Computed values

In experiments on IrO2 (P42/mnm), the highest zone-centre phonon is 752 cm⁻¹ (rutile, A1g, highest of Raman-active modes only, Raman scattering). Calculations on rutile-type IrO2 with MACE-MPA-0 (machine-learned potential) (remark: without LO-TO splitting) yield a highest zone-center phonon frequency of 661 cm-1.

With GGA-PBE, we obtain for L12 ScGa3 (Pm-3m) an elastic constant C44 of 34.67 GPa, a Poisson's ratio (Hill average) of 0.287, a longitudinal speed of sound in a polycrystal of 4.518 km/s, a transverse speed of sound in a polycrystal of 2.468 km/s and an elastic Debye temperature of 315.6 K.

With GGA-PBE, we obtain for BaCr4Bi12 (Immm) a lattice constant a of 10.04 Å, a lattice constant b of 10.04 Å and a lattice constant c of 10.06 Å.

Calculations on LaBiAl2O6 (R32) with r²SCAN yield a lattice constant a of 5.363 Å, a lattice constant c of 13.04 Å, a density of 7.638 g/cm³ and a mean distance to the nearest neighbour of 2.012 Å.

With GGA-PBEsol, we obtain for Pb6S5Se (C2/m) ((100) plane strained biaxially by +3%) a lattice constant a of 13.05 Å, a lattice constant b of 6.114 Å, a lattice constant c of 8.651 Å, a density of 7.559 g/cm³, a mean distance to the nearest neighbour of 2.962 Å and a shortest distance from S to its first shell of neighbours of 2.941 Å.

With GGA-PBE, we obtain for Ca2SbTaO6 (I4/m) (at 2 GPa) a lattice constant a of 5.744 Å, a lattice constant c of 8.339 Å, a density of 5.780 g/cm³, a mean distance to the nearest neighbour of 2.110 Å, a shortest distance from Ta to its first shell of neighbours of 1.976 Å and a longest distance from Ta to its first shell of neighbours of 2.001 Å.

With MACE-MPA-0 (machine-learned potential), we obtain for ordered Hg0.25Cd0.75S0.75Se0.25 (P3m1) a formation energy of -0.51 eV/atom.

With PET-OMat-S (machine-learned potential), we obtain for NbMo3Si3Ge (Pm) a formation energy of -0.24 eV/atom.

Calculations on K2BiNbO6 (Fm-3m) with GGA-PBE yield a density of 5.634 g/cm³, a mean distance to the nearest neighbour of 2.193 Å, a lattice constant a of 8.249 Å and a mean distance from the Bi site to its 6 nearest neighbours of 2.130 Å.

Calculations on Cu2InAlO4 (C2/m) (-0.8% uniaxial strain along [010]) with LDA yield a lattice constant a of 11.43 Å, a lattice constant b of 2.998 Å, a lattice constant c of 5.390 Å, a density of 6.050 g/cm³, a mean distance to the nearest neighbour of 1.868 Å and a shortest distance from O to its first shell of neighbours of 1.818 Å.

Calculations on ordered Si0.25Ge0.75 (P-6m2) (uniaxial strain ∥ [1-100]: +1%) with GGA-PBEsol yield a lattice constant a of 3.994 Å, a lattice constant c of 13.00 Å, a density of 4.579 g/cm³, a mean distance to the nearest neighbour of 2.421 Å, a shortest distance from Ge to its first shell of neighbours of 2.426 Å and a longest distance from Ge to its first shell of neighbours of 2.474 Å.

With GGA-PBEsol, we obtain for CdVO2Se (P4/mmm) a volume of 14.5 Å³/atom.

With PET-OMAD-S (machine-learned potential), we obtain for GaAl2PAs2 (P3m1) a volume of 22.0 Å³/atom.

With HSE06@PBE, we obtain for calomel (HgCl) (fixed HgBr cell) a calculated smallest direct gap of 3.842 eV.

Calculations on WRuGeSi3 (P4mm) with LDA+SOC yield a density of states at the Fermi level of 0.468 states/eV per atom.

Calculations on Cs2NaInF6 (Fm-3m) with GGA-PBE yield a shear modulus (Hill average) of 16.87 GPa, a Young's modulus (Hill average) of 43.11 GPa, an elastic constant C11 of 50.57 GPa, an elastic constant C12 of 23.25 GPa and an elastic constant C44 of 19.42 GPa.

With GGA-PBE, we obtain for CoCu (R-3m) a density of states within about 0.2 eV of the Fermi level of 0.935 states/eV per atom, a mean Fermi velocity of 3.524 10⁵ m/s, a spin polarisation near the Fermi level of -64.34 % and a largest spin moment on one atom of 1.604 μB.

With GGA-PBE, we obtain for B2 CoAl (Pm-3m) (12 GPa) a density of states within about 0.2 eV of the Fermi level of 0.379 states/eV per atom and a mean Fermi velocity of 3.031 10⁵ m/s.

With HSE06, we obtain for BiSbTe3 (P2_1/m) a calculated band gap of 0.37 eV.

Calculations on Ga2AlAs3 (Imm2) (uniaxial strain ∥ [010]: -0.8%) with HSE06@PBE yield a calculated band gap of 1.37 eV.

With r2SCAN+D3(BJ), we obtain for As4SeO (Pc) (3 GPa) a density of states within about 0.4 eV of the Fermi level of 0.292 states/eV per atom.

In the lab, unstrained Bi8Te9 (R-3m) shows a volume of 34.02 Å³/atom (diffraction). Calculations on Bi8Te9 (R-3m) ((0001) plane strained biaxially by +1%) with rVV10 yield a volume of 36.5 Å³/atom.

With PBE0@PBE, we obtain for Cd2MgZnS2Se2 (Fmm2) a calculated smallest direct gap of 2.829 eV.

With GGA-PBEsol, we obtain for CaPtCdSn (Amm2) a longest distance from Sn to its first shell of neighbours of 3.501 Å.